Simulation summary

compound & symmetry & system & functional & remark & result & experiment \\
\hline
tetragonal AlInP$_2$ & #115 & -0.5% uniaxial strain along [110] & GFN1-xTB (tight binding) & - & strain energy per atom 0.105 meV/atom; axial stress under uniaxial loading (tensile positive) -0.281 GPa & - \\
monoclinic Y$_2$O$_3$ & - & - & vdW-DF-cx & - & formation energy from the elements -3.92 eV per atom & Y2O3 (Ia-3): formation enthalpy -1906 kJ/mol (298 K) \\
monoclinic Si$_2$GeO$_6$ & #5 & +1.5% biaxial strain in the (001) plane & DFT-PBE & - & CBM effective mass 0.55 mₑ & - \\
CaYAl8 & Cmmm & - & PET-OMat-S (machine-learned potential) & - & formation energy from the elements -0.22 eV per atom & - \\
tetragonal LiInO & #123 & - & SevenNet-l3i5 (machine-learned potential) & - & Hill-averaged shear modulus G$_H$ 51.64 GPa; polycrystalline Young's modulus (Hill) 128.8 GPa; largest normal-mode wavenumber at the simulation cell's Brillouin-zone center 430.1 cm^-1 & - \\
beta-Si3N4 & P63/m & started as P63/m & B3LYP & - & calculated band gap 6.29 eV & Si3N4 (amorphous): band gap 5.0 eV (approximate value) \\
wurtzite CdO & - & +1% biaxial strain in the (11-20) plane & PET-OMat-S (machine-learned potential) & - & strain energy per atom 1.057 meV/atom; mean in-plane stress σ$_∥$ (positive = tensile) 1.017 GPa & - \\
Ta4CN3 & Cmmm & - & DFT-PBE & - & density of states N(E) averaged over approximately E$_F$ ± 0.2 eV 0.346 states/eV per atom & - \\
tetragonal AgTlI$_2$ & #123 & - & DFT-HSE06 & - & calculated minimum direct energy gap 2.183 eV & - \\
hexagonal B$_2$NP & #187 & - & rev-vdW-DF2 & - & cell length a 2.922 Å; c lattice constant 6.682 Å; mass density 2.238 g/cc; average nearest-neighbor distance 1.687 Å & - \\
orthorhombic Sn$_2$CuNi & #51 & - & SevenNet-l3i5 (machine-learned potential) & - & wavenumber of the lowest-lying optical phonon at the Brillouin zone centre (negative if imaginary) 22.58 cm^-1 & - \\
rhombohedral Zn$_5$Mg$_2$O$_7$ & #160 & - & MACE-MPA-0 (machine-learned potential) & without LO-TO splitting & highest phonon wavenumber at q = 0 (without LO–TO splitting) 552 cm^-1 & - \\
monoclinic NbMn$_2$NiO$_8$ & #15 & - & PBE+U & - & net spin moment 0.58 μB per atom & - \\
hexagonal WMoN$_2$ & #174 & - & MS2 & - & density of states N(E) averaged over approximately E$_F$ ± 0.4 eV 0.786 states/eV per atom & - \\
monoclinic AlTaAs & #5 & - & DFT-PBEsol & - & average Al-site bond length (10 nearest neighbors) 2.778 Å & - \\
Ti3N2O3 & Cmc21 & +0.8% biaxial strain in the (001) plane & DFT-PBE & - & distance from oxygen to the furthest atom in its first coordination sphere 2.210 Å; ε$_{zz}$ (z normal to the (001) plane) -0.609 % & - \\
trigonal NiCoFe & #156 & +3% uniaxial strain along [0001], other dimensions held & DFT-PBEsol & - & average nearest-neighbor distance 2.457 Å; minimum first-shell distance around Ni 2.457 Å; distance from nickel to the furthest atom in its first coordination sphere 2.526 Å & - \\
orthorhombic HgCs$_2$S$_2$ & #55 & +2.4% biaxial strain in the (010) plane & DFT-PBEsol & doubtful & hole conductivity effective mass (directional harmonic mean) 3.656 mₑ & - \\
hexagonal In$_2$CuGeO$_6$ & #187 & +1.5% biaxial strain in the (11-20) plane & PBEsol+D3(BJ) & - & max. atomic spin moment m$_s$ 0.587 μ_B & - \\
monoclinic ZnMgSi$_2$N$_4$ & #4 & -3% uniaxial strain along [001] & MACE-MPA-0 (machine-learned potential) & - & mean atomic volume 10.6 A^3/atom & - \\
cubic diamond (C) & - & - & DFT (LDA) & without LO-TO splitting & highest phonon wavenumber at q = 0 (without LO–TO splitting) 1332 cm^-1 & highest zone-centre phonon 1332.3 cm⁻¹ (diamond, Raman) \\
orthorhombic Mo$_2$WNbS$_8$ & #25 & at 3 GPa & PBE+D3(BJ) & - & distance from sulfur to the furthest atom in its first coordination sphere 2.431 Å; change in cell volume -4.498 % & - \\
In2PSb & P-4m2 & - & MACE-MPA-0 (machine-learned potential) & - & mean atomic volume 31.2 A^3/atom & - \\
Fe2CoNi & Pmmm & - & WC & - & net spin moment 1.85 μB per atom & - \\
tetragonal AlAuTeSe & #129 & -1% biaxial strain in the (001) plane & rev-vdW-DF2 & - & cell length a 3.786 Å; c lattice constant 12.99 Å; mass density 7.676 g/cc; average nearest-neighbor distance 2.618 Å; minimum first-shell distance around Au 2.678 Å; distance from gold to the furthest atom in its first coordination sphere 2.678 Å & - \\
tetragonal Sc$_2$Ba$_3$S$_6$ & #139 & - & DFT-PBE & - & mean atomic volume 28.4 A^3/atom & - \\
tetragonal SnSiO$_4$ & #119 & - & DFT-r2SCAN & - & hole conductivity effective mass (directional harmonic mean) 2.748 mₑ & - \\
fluorite CdF2 & Fm-3m & - & DFT-PBEsol & - & wavenumber of the lowest-lying optical phonon at the Brillouin zone centre (negative if imaginary) 223.3 cm^-1; average high-frequency dielectric constant 2.867; direction-averaged n(0) 1.693; birefringence n$_∥$ − n$_⊥$ relative to the optic axis 0.000 & electronic permittivity 2.4, refractive index 1.56 (C1 (fluorite), at 589 nm) \\
orthorhombic CoMnSc & #74 & - & PET-OMat-S (machine-learned potential) & not the ground state & formation energy from the elements -0.27 eV per atom & - \\
t-Te & - & -4.5% uniaxial strain along [1-100], other dimensions held & PBE+D3(BJ) & - & average nearest-neighbor distance 2.919 Å; minimum first-shell distance around Te 2.918 Å; distance from tellurium to the furthest atom in its first coordination sphere 2.919 Å & - \\
cubic Ge$_3$C$_5$ & #215 & - & GFN1-xTB (tight binding) & - & compression modulus 215 GPa & - \\
trigonal Al$_2$LuLaO$_6$ & #164 & - & DFT-PBEsol & - & calculated band gap 3.11 eV & - \\